Computed values

## platinum indium telluride Pt$_6$InTe$_{10}$ [P6$_3$/mmc, hexagonal], spin polarisation off
r2SCAN+rVV10 results
heat of formation: -0.44 eV atom⁻¹

## gold molybdenum nitride AuMoN [P4mm, tetragonal]
r²SCAN results
mass density: 12.54 g cm⁻³
formation energy with respect to competing phases: 104 meV atom⁻¹
cohesion energy: 4.87 eV atom⁻¹
electronic density of states at the Fermi level N(E$_F$): 0.36 per eV per atom

## manganese tin sulfide MnSnS$_2$ [Pmn2$_1$, orthorhombic]
r2SCAN+rVV10 results
heat of formation: -0.79 eV atom⁻¹

## NiTi3N4 [P21/m]
r²SCAN results
heat of formation: -1.40 eV atom⁻¹

## scandium indium selenide ScInSe$_3$ [P6$_3$mc, hexagonal]
r2SCAN+rVV10 results
calculated E$_{gap}$: 1.36 eV

## Ca3TiO5 [C2/m]
r²SCAN results
net spin moment: 0.00 μB/atom

## lead rhodium osmium oxide Pb$_2$RhOsO$_6$ [C2/m, monoclinic]
r²SCAN results
bulk modulus K: 180 GPa

## platinum beryllium boride PtBe$_2$B$_2$ [Aea2, orthorhombic], (011)-oriented surface
r²SCAN results
remark: may be polar
surface energy σ: 1.84 J/m^2

## sodium hafnium sulfide Na$_2$HfS$_3$ [Fddd, orthorhombic]
r2SCANh results
V/N: 20.5 Å3/atom

## NaAl(CO$_3$)(OH)$_2$ [Imma, orthorhombic]
r²SCAN results
heat of formation: -1.97 eV atom⁻¹
experiment: formation enthalpy -1963 kJ/mol (powder, 298 K, HCl solution calorimetry)

## magnesium mercury selenide MgHgSe$_2$ [I$\bar{4}$2d, tetragonal]
r2SCAN+rVV10 results
mass density: 5.79 g cm⁻³
formation energy with respect to competing phases: 36 meV atom⁻¹
cohesion energy: 2.82 eV atom⁻¹

## manganese titanium silicide Mn$_2$TiSi [P4/mmm, tetragonal]
r²SCAN results
heat of formation: -0.38 eV atom⁻¹

## titanium manganese ruthenium phosphide TiMn$_3$RuP$_4$ [P2$_1$/m, monoclinic]
r2SCAN+rVV10 results
remark: the magnetic order is undecided
net spin moment: 0.00 μB/atom

## MoO$_2$F [P4/mmm, tetragonal]
r2SCAN+rVV10 results
mass density: 4.28 g cm⁻³
formation energy with respect to competing phases: 102 meV atom⁻¹
cohesion energy: 5.41 eV atom⁻¹
electronic density of states at the Fermi level N(E$_F$): 0.15 per eV per atom

## FeMoO3 [P-31c, trigonal]
r2SCAN+U results
net magnetization per magnetic atom after relaxation of the spin directions: 0.00 Bohr magnetons

## FeCoNi2B2 [P-42m], double counting: fixed, bands: r2scan, kelvin: 600
r2SCAN+DMFT at 600 K with a fixed double counting, paramagnetic results
DMFT-calculated electronic gap of the paramagnet: 0.0 eV
DMFT long-time local moment along one axis in the paramagnetic state, maximum over sites: 0.86 Bohr magnetons
largest instantaneous local magnetic moment along one axis from DMFT: 1.91 Bohr magnetons